Compound  Space group  System  Method  Remark  Result  measured
In₄NPAs₂  R3m, rhombohedral  +2% strain along [11̄00], no Poisson relaxation  r2SCAN meta-GGA  -  density of states within about 0.2 eV of the Fermi level 0.077 states/eV per atom; energy relative to the unstrained cell 3.029 meV/atom; uniaxial stress, positive in tension 1.944 GPa  -
CdBeGe₂P₄  I4̄, tetragonal  -  PET-OMAD-S (machine-learned potential)  -  shear modulus (Hill average) 43.02 GPa; Young's modulus (Hill average) 109.3 GPa; elastic constant C11 118.7 GPa; elastic constant C12 60.12 GPa; elastic constant C13 59.26 GPa; elastic constant C33 120.5 GPa  -
Ag2Zn  I4/mmm  +2.4% biaxial strain in the (100) plane  r2SCAN meta-GGA  doubtful  energy relative to the unstrained cell 3.869 meV/atom  -
RhIrMnHf  F4̄3m, cubic  -  mBEEF  -  volume 15.4 Å³/atom  -
KPtO6I  P312  -  WC  -  volume 15.9 Å³/atom  -
Ga₇PSb₆  I4̄m2, tetragonal  -  BEEF-vdW  -  formation energy -0.17 eV/atom  -
Mg2Hg2RhNi  C2  -  DFT (PBEsol)  -  density of states within about 0.4 eV of the Fermi level 0.437 states/eV per atom; highest zone-centre vibration of the computed cell 321.2 cm⁻¹; energy of mixing from Mg4RhNi and Hg4RhNi in the I422 structure -72.00 meV/atom  -
Al₂Ag₂La  I4/mmm, tetragonal  +1.5% biaxial strain parallel to (110)  PET-MAD-S 1.6 (machine-learned potential)  doubtful: it relaxed to a cell whose proportions differ from the given one's by over 8%  volume 21.5 Å³/atom  -
Rb2PdH2  I4/mmm  -  r2SCAN meta-GGA  -  lattice constant a 4.305 Å; lattice constant c 12.77 Å; density 3.921 g/cm³; mean distance to the nearest neighbour 2.200 Å; mean distance from Rb to its 5 nearest neighbours 3.028 Å  -
AlGa₂P₂As  I4̄m2, tetragonal  external pressure of 3 GPa  B3PW91  -  theoretical smallest direct gap 2.723 eV  -
Ru₄AlTa  F4̄3m, cubic  -  r2SCAN meta-GGA  -  density of states within about 0.2 eV of the Fermi level 1.081 states/eV per atom  -
PbSi₃CGe₃  R3m, rhombohedral  -  HSE06 hybrid DFT  -  formation energy 0.32 eV/atom  -
TcBa₂H₇  Cm, monoclinic  -  vdW-DF-cx  -  formation energy -0.55 eV/atom  -
Fe₂TaZr  P4/mmm, tetragonal  -  r2SCAN meta-GGA  -  density of states within about 0.2 eV of the Fermi level 0.709 states/eV per atom; mean Fermi velocity 3.891 10⁵ m/s; largest spin moment on one atom 1.491 μB  -
PdCo₃C  Pm3̄m, cubic  -  r2SCAN meta-GGA  -  magnetic moment 1.12 μB/atom  -
HfCu₂Sr₂Se₅  C2/m, monoclinic  -  HLE16  -  theoretical smallest direct gap 0.665 eV  -
AlGaPd  F4̄3m, cubic  -  DFT (PBEsol)  -  volume 17.0 Å³/atom  -
GaBaSiF  P4/nmm, tetragonal  -  PET-MAD-S 1.6 (machine-learned potential)  -  bulk modulus 52 GPa  -
ZrCo2P2  P-3m1  at 1.5 GPa  r2SCAN meta-GGA  without LO-TO splitting  highest zone-center phonon 411 cm-1  -
WC-type ZrS  P-6m2  -  HSE06 hybrid DFT  -  density of states within about 0.4 eV of the Fermi level 0.079 states/eV per atom  -
Y₂OSeF₂  R3̄m, rhombohedral  -  r2SCAN meta-GGA  -  density 5.515 g/cm³; mean distance to the nearest neighbour 2.379 Å; lattice constant a 3.905 Å; lattice constant c 42.51 Å; mean distance from the Y site to its first shell of neighbours 2.343 Å  -
TiYNO₂  I2₁2₁2₁, orthorhombic  -  r2SCAN meta-GGA  -  lowest optical phonon at the zone centre (negative if imaginary) 55.20 cm⁻¹; mean electronic relative permittivity 7.164; long-wavelength refractive index (mean over directions) 2.676  -
YLu₅O₉  P31m, trigonal  -  r2SCAN+D3(BJ)  -  formation energy -3.85 eV/atom  -
Nb3CON  Imm2  -  r2SCAN meta-GGA  -  density of states within about 0.4 eV of the Fermi level 0.168 states/eV per atom; highest zone-centre vibration of the computed cell 716.9 cm⁻¹; energy of mixing from Nb3CN2 and Nb3CO2 in the Amm2 structure -49.96 meV/atom  -
TiHfSi  Ima2, orthorhombic  -  DFT-LDA  doubtful: it includes the strain energy of another functional's geometry  formation energy -0.72 eV/atom  -
ZnRu₃V₂  P4/mmm, tetragonal  -1.6% [001] uniaxial strain  HSE06 hybrid DFT  -  theoretical band gap 0.00 eV  -
GaNb  Cmcm, orthorhombic  -0.5% biaxial strain parallel to (010)  DFT (PBEsol)  without LO-TO splitting  highest zone-center phonon 309 cm-1  -
GaLaOS₂  Pbcm, orthorhombic  -  r2SCAN+D3(BJ)-ATM  -  theoretical band gap 2.33 eV  band gap = 3.0 eV (diffuse reflectance)
In2LuAlS6  R3  on the lattice of Y2LuAlS6  HSE06 hybrid DFT  -  theoretical smallest direct gap 2.262 eV  -
RhNaCs₂F₆  Fm3̄m, cubic  -  DFT (PBEsol)  without LO-TO splitting  highest zone-center phonon 510 cm-1  -
MoSi₂C₃  Imm2, orthorhombic  -  SCAN+rVV10  -  formation energy 0.21 eV/atom  -
ZnLi₂SiS₄  I4̄2m, tetragonal  -  RS-DDH  -  theoretical band gap 4.46 eV  ZnLi2SiS4 (orthorhombic): band gap = 3.9 eV